GGA-PBEsol predicts that trigonal ScTaP2 in P-3m1 ((0001) biaxial strain, ε = +1%) has a lattice constant a of 3.641 Å, a c-axis length of 11.95 Å, a volumetric mass density of 6.965 g/cm³, an average distance from each atom to its closest neighbor of 2.538 Å, a d_min(Sc–first shell) of 2.570 Å and a longest Sc–neighbour distance in the first coordination sphere of 2.687 Å. MS2 gives ZrSi4CGe4 in R3m (remark: doubtful: it includes the strain energy of another functional's geometry) a ΔE_f of 0.31 eV atom⁻¹. GGA-PBEsol gives monoclinic NbMo3N4 in C2/m a ΔE_f of -0.79 eV atom⁻¹. r²SCAN gives MnFe2 in P-3m1 (-4.5% biaxial strain in the (0001) plane) (remark: without LO-TO splitting) a highest Γ-point phonon frequency of 291 cm-1. r²SCAN predicts that SnPtS4 in P3m1 has a CBM effective mass of 0.54 m_e. GGA-PBE predicts that cubic HfPd5 in F-43m (same cell size and shape as HfNi5) has an average distance from each atom to its closest neighbor of 2.492 Å and a d_avg (Pd site to first-shell neighbours) of 2.535 Å. GGA-PBEsol predicts that rhombohedral ZnNi3O4 in R-3m ((0001) biaxial strain, ε = -2%) has a maximum local spin moment of 1.262 μ_B, a strain energy per atom of 6.164 meV per atom and an average in-plane stress (tensile positive) of -5.318 GPa. r²SCAN predicts that PtIn2 in Fm-3m (-2% biaxial strain in the (001) plane) has a D(E) averaged from about 0.2 eV below to about 0.2 eV above E_F of 0.363 states/eV per atom, an average v_F of 11.79 10⁵ m/s, a strain energy per atom of 6.954 meV per atom and an average in-plane stress (tensile positive) of -2.574 GPa. GGA-PBE predicts that A15 V3Ga in Pm-3n ((001) biaxial strain, ε = +2%) has a mean atomic volume of 13.9 A^3/atom. MS2 predicts that tetragonal Cu2PbSnTe4 in I-4 has a D(E) averaged from about 0.2 eV below to about 0.2 eV above E_F of 0.405 states/eV per atom. GGA-PBEsol gives orthorhombic tridymite (SiO2) in C2221 a lattice constant a of 5.001 Å, a lattice constant b of 8.876 Å, a c-axis length of 8.316 Å, a volumetric mass density of 2.162 g/cm³, an average distance from each atom to its closest neighbor of 1.615 Å and a d_min(Si–first shell) of 1.610 Å. As measured, it has a = 5.034, b = 8.755, c = 8.212 Å (diffraction, on the paper's own axes) and a density of 2.26 g/cm³ (α-tridymite, natural mineral). rev-vdW-DF2 predicts that rhombohedral BiAlSb2Te6 in R3m has a mean atomic volume of 31.7 A^3/atom. PET-OMat-S (machine-learned potential) gives trigonal AuCuSbBi in P3m1 a K_0 of 74 GPa. PBE+U gives orthorhombic MnZnO2 in Pmc21 ((001) biaxial strain, ε = -3%) a maximum local spin moment of 4.472 μ_B. GGA-PBEsol predicts that tetragonal K2NiO2 in I4/mmm ((001) biaxial strain, ε = -3%) has a maximum local spin moment of 1.203 μ_B, a strain energy per atom of 7.327 meV per atom and an average in-plane stress (tensile positive) of -1.978 GPa. PET-OMAD-S (machine-learned potential) gives monoclinic NbRe3 in P2/m a ΔE_f of 0.05 eV atom⁻¹.